Compound, Space group, Case, Functional, Remark, Result, observed
CdZn5S6, "P3m1, trigonal", "indium substitutional on zinc (In_Zn) (site 3 of 5), 1 in every 15 substituted", HSE06, -, theoretical widest gap near the Fermi level 1.843 eV; theoretical gap between filled and empty levels 0.000 eV, -
LiOH, P4/nmm, "sheet, 3 layers", LDA, -, cleavage energy 0.3 J/m2, -
NiSi, Pmmn, "(100) surface, 5.9 Å film", vdW-DF-C09, -, work function 4.8 eV, NiSi (Pnma): work function 4.82 eV
Sb4Se3Te3, "C2/m, monoclinic", "(010) facet, t_film = 8.3 Å", PBEsol+D3(BJ), -, ionization energy 4.9 eV, -
HfTi2Fe, P4/mmm, "(110) surface, 6.3 Å film", PBE, doubtful: it includes the strain energy of another functional's geometry, surface energy 1.8 J/m2, -
Ga3Al2P3As2, "R3m, rhombohedral", -, LDA, -, energy of formation -0.4 eV/atom, -
ZrO2, P42/nmc, -, HSE06@PBE, -, theoretical band gap 6.1 eV, "band gap 5.78 eV (tetragonal, direct)"
GeSi2N4, "P2_1/m, monoclinic", "neutral nitrogen vacancy (V_N) (site 1 of 4), 28 atoms/cell", PBE, -, net spin moment of the cell 0.961 μB; largest spin moment on one atom 0.399 μB, -
SnSi2CGe2, "P3m1, trigonal", -, PET-OMat-S (machine-learned potential), -, bulk modulus 81 GPa, -
cubic AlN, "F-43m, cubic", "sulfur substitutional on nitrogen (S_N), 1 in every 27 substituted", PBEsol, doubtful, net spin moment of the cell 0.332 μB; largest spin moment on one atom 0.001 μB, -
Sr2TiSnO6, I4/m, -, PBE, -, energy of formation -2.7 eV/atom, -
R8 Si, R-3, "(11-20) surface, 7.0 Å film, hydrogen-capped", LDA, doubtful: it includes the strain energy of another functional's geometry, surface energy relative to the bulk and H2 molecules -0.032 J/m², -
HfTiSi2, "Pmc2_1, orthorhombic", "zirconium substitutional on titanium (Zr_Ti), 25% Zr-doped", PBE, -, lattice constant a 3.743 Å; lattice constant b 5.182 Å; lattice constant c 6.802 Å; mean distance from the doped site to its 7 nearest neighbours 2.759 Å; change in volume per atom 2.084 %, -
Na2Zn2S3, "P2_1/c, monoclinic", "lead substitutional on sodium (Pb_Na), 1 in every 8 substituted", PBE0@PBE, -, theoretical widest gap near the Fermi level 2.207 eV; theoretical gap between filled and empty levels 1.749 eV; net spin moment of the cell 1 μB; largest spin moment on one atom 0.178 μB, "undoped Na2Zn2S3 (C2/c): band gap 3.6 eV (powder, diffuse reflectance)"
tetragonal SrTiO3, I4/mcm, -, vdW-DF-cx, -, theoretical band gap 1.9 eV, "band gap 3.26 eV (perovskite, single crystal, 3 K, optical absorption)"
CoNiAl2, "P4/mmm, tetragonal", "(110) facet, t_film = 6.0 Å", PBE, -, density of states within about 0.2 eV of the Fermi level 0.698 states/eV per atom, -
PbO-type FeTe, -, "free-standing 2D crystal, 3L", PBE+D3(BJ), -, density of states within about 0.2 eV of the Fermi level 0.620 states/eV per atom; spin polarisation near the Fermi level 19.32 %; largest spin moment on one atom 2.046 μB, -
TaMoN, "P4/nmm, tetragonal", "tungsten substitutional on tantalum (W_Ta), 25% W-doped", revPBE, -, density of states within about 0.4 eV of the Fermi level 0.319 states/eV per atom, -
SnSTe, "P3m1, trigonal", "free-standing 2D crystal, 5L", r2SCAN+D3(BJ), doubtful, work function 5.7 eV, -
Bi6Te6SeS2, -, free-standing 2D crystal, HSE06, -, ionization energy 6.0 eV, -
AuCuSn2, P-3m1, "(11-20) surface, 4.3 Å film", PBE, -, density of states within about 0.2 eV of the Fermi level 0.599 states/eV per atom, -
alpha-GeSe, Pnma, "sheet, 1 layer", rev-vdW-DF2, doubtful, hole mass (harmonic mean over directions) 0.201 m_e, -
MAX-phase Ti2AlN, -, "tungsten substitutional on titanium (W_Ti), 1 in every 16 substituted", RPBE, -, density of states within about 0.4 eV of the Fermi level 0.430 states/eV per atom, -
GaAlAs2, P3m1, -, SevenNet-0 (machine-learned potential), -, volume 24 Å³/atom, -
VSnS2Se2, C2/m, "sheet, 2 layers", PBE, -, net moment 0.2 μB/atom, -
AgPb4O4Cl, "P4/n, tetragonal", "free-standing 2D crystal, 2L", optB88-vdW, -, ionization energy 5.6 eV, -
SnMgO2, "P2_1/m, monoclinic", "(010) facet, t_film = 3.5 Å", r2SCAN, -, ionization energy 4.9 eV, -
Pt2SSe3, "P3m1, trigonal", "antimony substitutional on selenium (Sb_Se) (site 1 of 3), 1 in every 12 substituted", optB88-vdW, "doubtful: the average over energy may be far from the value at the Fermi level itself, and can even change the other way", density of states within about 0.4 eV of the Fermi level 0.262 states/eV per atom, -
CdZnSe2, "P3m1, trigonal", -, PBEsol, -, theoretical smallest direct gap 0.626 eV, "CdZnSe2 (alloy, F-43m): band gap 2.1 eV (experimental value quoted from Adachi's 2009 compilation)"
ZrPtGe2, "Pmn2_1, orthorhombic", "(100) facet, t_film = 6.2 Å", PW91, doubtful: it includes the strain energy of another functional's geometry, surface energy 1.2 J/m2, -
NaInSe2, "R-3m, rhombohedral", "titanium substitutional on indium (Ti_In), 14.3% Ti-doped", r2SCAN, doubtful, net spin moment of the cell 1 μB, -
α-NiS, P63/mmc, "(10-10) surface, 11.9 Å film", PBE, -, surface energy 0.4 J/m2, -